Formula	Symmetry	Case	Functional	Remark	Compression modulus [GPa]	experimental value
BaAu2Al2	P4/nmm, tetragonal	-	MACE-MPA-0 (machine-learned potential)	-	61	-
ordered Zr0.5Ti0.5Co2	F-43m, cubic	-	DFT (PBEsol)	-	219	-
Cu2CdGeSe2S2	P-42m, tetragonal	m/n superlattice, m = 2, n = 2	PET-OMAD-S (machine-learned potential)	-	70	-
CdSc2O	R-3m, rhombohedral	-	DFT (PBEsol)	-	103	-
BaPdRuSiGe	C222, orthorhombic	m/n superlattice, m = 1, n = 1	PET-OMAD-S (machine-learned potential)	-	66	-
MgMnSe2	P4/nmm	2 + 2 superlattice	PET-OMat-S (machine-learned potential)	not the ground state	64	-
CsKBa2Sb2	P-6m2	2 + 2 superlattice	PET-OMAD-S+D3(BJ) (machine-learned potential)	-	27	-
MnRhZn2	P4/mmm, tetragonal	-	DFT (PBEsol)	-	152	-
Ba2CuAgSb2	P-6m2	1 + 1 superlattice	PBEsol+D3(BJ)	-	54	-
Cu3Ir	P6_3/mmc, hexagonal	-	PET-OMAD-S (machine-learned potential)	-	213	-
ordered Zr0.5Ti0.5Al3	I4mm, tetragonal	m/n superlattice, m = 1, n = 1	DFT-LDA	-	114	-
B2 Mo0.5W0.5	-	m/n superlattice, m = 1, n = 1	DFT-LDA	-	315	-
NaPoSe2	I4_1/amd, tetragonal	-	PET-MAD-S 1.6 (machine-learned potential)	-	41	-
Ca2HfTiSb4	P2/m, monoclinic	m/n superlattice, m = 1, n = 1	PET-OMat-S (machine-learned potential)	-	54	-
ordered Hf0.5Ti0.5Cr2	F-43m, cubic	m/n superlattice, m = 1, n = 1	DFT (r2SCAN)	-	207	-
CsKRbAu3As2	R-3m, rhombohedral	m/n superlattice, m = 2, n = 2	PET-OMAD-S+D3(BJ) (machine-learned potential)	-	32	-
rock salt YN	Fm-3m, cubic	-	PET-OMat-S (machine-learned potential)	-	154	-
HfBiSb	Pma2, orthorhombic	m/n superlattice, m = 2, n = 2	PET-MAD-S 1.6 (machine-learned potential)	-	84	-
Mg3ZnSeSTe2	Pmm2, orthorhombic	m/n superlattice, m = 1, n = 1	PET-MAD-S 1.6 (machine-learned potential)	-	46	-
PdPtSi	P4/mmm, tetragonal	m/n superlattice, m = 2, n = 2	DFT (PBEsol)	-	206	-
LaCuAuGaGe	Imm2, orthorhombic	m/n superlattice, m = 1, n = 1	PET-MAD-S 1.6 (machine-learned potential)	-	90	-
Co8FeAg	P2/m, monoclinic	m/n superlattice, m = 1, n = 1	EAM (force field)	-	156	-
Co3Ni3Pt2	Pmmn, orthorhombic	m/n superlattice, m = 2, n = 2	DFT (PBEsol)	-	242	-
zinc blende ScN	-	-	DFT (PBEsol)	-	149	ScN (Fm-3m): bulk modulus 221 GPa (powder, synchrotron XRD in a diamond anvil cell to 53.9 GPa)
MoCoNi3	Cm, monoclinic	-	MACE-MPA-0 (machine-learned potential)	-	228	-
ZrTaV4	Pmma, orthorhombic	m/n superlattice, m = 2, n = 2	DFT (PBEsol)	-	175	-
LaCePt8	P4/mmm, tetragonal	m/n superlattice, m = 1, n = 1	DFT (PBEsol)	-	180	-
bct Sn	I4/mmm, tetragonal	-	DFT (PBEsol)	-	55	bulk modulus 56.65 GPa (body-centered tetragonal, high-pressure phase, extrapolated to zero pressure, diamond anvil XRD)
La2VWN4	Pmma, orthorhombic	m/n superlattice, m = 2, n = 2	DFT (PBEsol)	-	195	-
AlAg	P-6m2	3 + 3 superlattice	hybrid DFT (HSE06)	-	85	-
Ca2AgO3	C2/m	-	SevenNet-l3i5 (machine-learned potential)	-	84	-
Pt2B	Pnnm, orthorhombic	-	DFT (r2SCAN)	-	241	-